r²SCAN and r²SCAN+rVV10 gives HgCdS₂ (mercury cadmium sulfide) (space group I4̄2d) an ε_inf of 7.30, a lattice contribution to the permittivity ε_latt of 6.97, a refr. index of 2.70, a double refraction of 0.011, a reflectance R (hν < E_g) of 0.211 and an electronic part of the polarisability (α_el) of 16.4 Å³ per formula unit. hybrid DFT (HSE06) predicts that Cu₂(PO₄)F (space group C2/c) has an ε_inf of 3.21, a refr. index of 1.79, a double refraction of 0.027, a reflectance R (hν < E_g) of 0.081 and an electronic part of the polarisability (α_el) of 8.73 Å³ per formula unit. DFT (r2SCAN) predicts that rock-salt ScN has an ε_inf of 10.2, a lattice contribution to the permittivity ε_latt of 39.7, a refr. index of 3.20, a double refraction of 0.000, a reflectance R (hν < E_g) of 0.274 and an electronic part of the polarisability (α_el) of 4.10 Å³ per formula unit. In experiments on it, the refractive index is 2.46. In experiments on ScN (Fm-3m), the electronic permittivity is 8.3 (film, spectroscopic ellipsometry). hybrid DFT (HSE06) gives NaY(BH₄)₄ (space group Cmcm) an ε_inf of 2.35, a refr. index of 1.53, a double refraction of 0.009, a reflectance R (hν < E_g) of 0.044 and an electronic part of the polarisability (α_el) of 17.1 Å³ per formula unit. DFT (r2SCAN) gives ScPO₄·2H₂O (space group P2₁/c) an ε_inf of 2.63, a lattice contribution to the permittivity ε_latt of 3.86, a refr. index of 1.62, a double refraction of 0.038, a reflectance R (hν < E_g) of 0.056 and an electronic part of the polarisability (α_el) of 10.4 Å³ per formula unit. As measured, ScPO4·2H2O (P21/c) has a refractive index of 1.59 (kolbeckite, at 589 nm). hybrid DFT (HSE06) predicts that Ba3Sc2O5Se (space group P4/mmm) has an ε_inf of 4.39, a refr. index of 2.10, a double refraction of 0.019, a reflectance R (hν < E_g) of 0.125 and an electronic part of the polarisability (α_el) of 25.4 Å³ per formula unit. r²SCAN and r²SCAN+rVV10 predicts that K3TaSe4 (space group Pnma) has an ε_inf of 3.99, a lattice contribution to the permittivity ε_latt of 4.00, a refr. index of 2.00, a double refraction of 0.044, a reflectance R (hν < E_g) of 0.111 and an electronic part of the polarisability (α_el) of 30.4 Å³ per formula unit. hybrid DFT (HSE06) predicts that hexagonal Pr(OH)₃ has an ε_inf of 3.01, a refr. index of 1.74, a double refraction of 0.053, a reflectance R (hν < E_g) of 0.072 and an electronic part of the polarisability (α_el) of 6.60 Å³ per formula unit. hybrid DFT (HSE06) gives Rb₂CuFe(CN)₆ (space group I4/mmm) an ε_inf of 2.77, a refr. index of 1.66, a double refraction of 0.049, a reflectance R (hν < E_g) of 0.062 and an electronic part of the polarisability (α_el) of 24.2 Å³ per formula unit. DFT (r2SCAN) gives AgGaGeO4 (space group I-4) an ε_inf of 3.36, a lattice contribution to the permittivity ε_latt of 3.97, a refr. index of 1.83, a double refraction of 0.022, a reflectance R (hν < E_g) of 0.086 and an electronic part of the polarisability (α_el) of 10.8 Å³ per formula unit. DFT (r2SCAN) gives Ca2Si (space group Fm-3m) an ε_inf of 9.69, a lattice contribution to the permittivity ε_latt of 6.39, a refr. index of 3.11, a double refraction of 0.000, a reflectance R (hν < E_g) of 0.264 and an electronic part of the polarisability (α_el) of 16.3 Å³ per formula unit. Experiment gives Ca2Si (Pnma) a refractive index of 3.53 (film, transmission and reflection spectra). hybrid DFT (HSE06) gives α-MnO₂ an ε_inf of 6.24, a refr. index of 2.50, a double refraction of 0.359, a reflectance R (hν < E_g) of 0.183 and an electronic part of the polarisability (α_el) of 5.13 Å³ per formula unit. As measured, MnO2 (phase not stated) has a refractive index of 2.25 (at 589 nm). DFT (r2SCAN) predicts that BaLaBS₄ (space group P2₁/m) has an ε_inf of 5.49, a lattice contribution to the permittivity ε_latt of 15.9, a refr. index of 2.34, a double refraction of 0.106, a reflectance R (hν < E_g) of 0.162 and an electronic part of the polarisability (α_el) of 23.3 Å³ per formula unit. r²SCAN+U and HSE06 predicts that Sr₇Mn₄O₁₅ (strontium manganese oxide) (space group P2₁/c) has an ε_inf of 4.40, a lattice contribution to the permittivity ε_latt of 13.7, a refr. index of 2.10, a double refraction of 0.140, a reflectance R (hν < E_g) of 0.126 and an electronic part of the polarisability (α_el) of 43.2 Å³ per formula unit. DFT (r2SCAN) predicts that wurtzite BeS (space group P6₃mc) has an ε_inf of 4.94, a lattice contribution to the permittivity ε_latt of 2.08, a refr. index of 2.22, a double refraction of 0.023, a reflectance R (hν < E_g) of 0.144 and an electronic part of the polarisability (α_el) of 3.92 Å³ per formula unit. DFT (r2SCAN) gives ZrNF (space group P2₁/c) an ε_inf of 5.58, a lattice contribution to the permittivity ε_latt of 15.4, a refr. index of 2.36, a double refraction of 0.673, a reflectance R (hν < E_g) of 0.164 and an electronic part of the polarisability (α_el) of 5.48 Å³ per formula unit.